[DFT (PBEsol)] Sn (Fm-3m), -2.4% uniaxial strain along [111] (remark: doubtful: the k-mesh, or the interpolation on it, may be too coarse): V/N = 26.6 Å^3/atom [measured: unstrained Sn (I41/amd): volume = 27.05 Å³/atom (diffraction)]
[PET-OMAD-S (machine-learned potential)] Ba2YBiO6 (Fm-3m), on the lattice of Ba2YNbO6: minimum optical phonon frequency ω_min at the Γ point (imaginary modes negative) = -131.1 cm⁻¹
[DFT (PBEsol)] Cd3MnAs2I2 (P3m1), +2% uniaxial strain along [1-100], other dimensions held: maximum local spin moment = 4.214 Bohr magnetons, ΔE vs. the undeformed cell = 2.246 meV atom⁻¹, uniaxial tensile stress (negative in compression) = 1.164 GPa
[PBEsol+D3(BJ)] disodium sulfide (Na₂S) (P4₂/mnm): V/N = 26.0 Å^3/atom [measured: Na2S (Fm-3m): volume = 23.39 Å³/atom (diffraction)]